Simulation summary

We ran HSE06, of the electrons alone, at long wavelengths on TlBa$_2$NbO$_6$ (R$\bar{3}$, No. 148) and found that its optical refractive index is 2.168 and its n$_{max}$ − n$_{min}$ is 0.011.
We ran r2SCAN on LaPtBi (P6$_3$mc, No. 186) and found that its volume per atom is 26.6 Å³/atom.
When CuIrF$_6$ (P$\bar{1}$, No. 2) is calculated with r2SCAN, the ρ is 6.32 g/cm3, the energy above the convex hull of competing phases is -58 meV/atom and the E$_{coh}$ per atom is 3.77 eV/atom.
We ran r2SCAN+U on La2NiMnO6 (P21/c) and found that its ρ is 6.93 g/cm3 and its energy above the convex hull of competing phases is -49 meV/atom.
Experiment gives Sr2FeO3Cl (P4/nmm) an ordered moment of 3.93 μB (for Fe, at 4 K, by neutron diffraction, on a powder). We ran r2SCAN+U on Sr$_2$FeO$_3$Cl (I4mm, No. 107) and found that its maximum magnetic moment on an individual atom is 3.70 Bohr magnetons, its saturation magnetic polarisation J$_s$ is 0.00 T and its magnetic energy difference ΔE = E$_{other}$ − E$_{FM}$ (lowest-energy other order) is -188 meV per magnetic atom.
When LiVO$_3$ (C2/c, No. 15) is calculated with PBE, the net spin moment is 0.00 μ_B/atom.
We ran r2SCAN on MnNb4N5 (R3m) and found that its volume per atom is 10.6 Å³/atom.
When AgSe$_3$S$_6$ (C2, No. 5) is calculated with PBE, the ρ is 2.69 g/cm3, the energy above the convex hull of competing phases is 45 meV/atom and the E$_{coh}$ per atom is 2.84 eV/atom.
We ran r2SCAN on Sc$_2$AgAl$_3$ (P$\bar{6}$m2, No. 187) and found that its theoretical E$_{gap}$ is 0.00 eV.
When ZnFeOCl$_3$ (Pmm2, No. 25) is calculated with r2SCAN+U+rVV10, the E$_{form}$ is -1.37 eV/atom.
We ran r2SCAN on LiZnN (F$\bar{4}$3m, No. 216) and found that its shear elastic modulus is 95.2 GPa and its elastic modulus is 229 GPa.
We ran PBEsol+DMFT at 600 K on BiMnO3 (C2/c) (double counting: following, kelvin: 600) and found that its proportion of states on the magnetic ions at that gap's poorer edge is 65 %.
We ran r2SCAN+rVV10 on Au$_2$ReCl$_6$ (P2/c, No. 13) and found that its net spin moment is 0.00 μ_B/atom.
We ran r2SCAN+U on WCl$_3$ (P6$_3$/mcm, No. 193) and found that its theoretical minimum direct energy gap is 3.95 eV.
We ran r2SCAN on GdLu3S6 (P21/m) (remark: the magnetic order is undecided) and found that its net spin moment is 0.70 μ_B/atom.
When NaSnP (P6$_3$mc, No. 186) is calculated with rev-vdW-DF2, the ρ is 3.74 g/cm3.
When NaPrMn$_2$O$_6$ (R32, No. 155) is calculated with r2SCAN, the E$_{form}$ is -2.44 eV/atom.
We ran HSE06 on GeICl (P3m1, No. 156) and found that its theoretical E$_{gap}$ is 3.14 eV.
When BeMnSiO$_4$ (Cc, No. 9) is calculated with r2SCAN+U, the net spin moment is 0.00 μ_B/atom.
As measured, TiSnO3 (R-3) has a band gap of 1.82 eV (powder, diffuse reflectance). When TiSnO$_3$ (R$\bar{3}$, No. 148) is calculated with PBE, the theoretical E$_{gap}$ is 1.74 eV.
We ran r2SCAN+U on BeCoF4 (I-4) and found that its volume per atom is 16.4 Å³/atom.
In experiments on EuSe (Fm-3m), the formation enthalpy is -450.4 kJ/mol (298 K). When rock-salt EuSe (Fm$\bar{3}$m, No. 225) is calculated with r2SCAN+rVV10, the E$_{form}$ is -2.35 eV/atom.
When K$_3$AgCrO$_5$ (Cmcm, No. 63) is calculated with r2SCAN+U, the net spin moment is 0.00 μ_B/atom.
We ran r2SCAN+U+rVV10 on NiSO$_4$·H$_2$O (C2/c, No. 15) and found that its net spin moment is 0.00 μ_B/atom.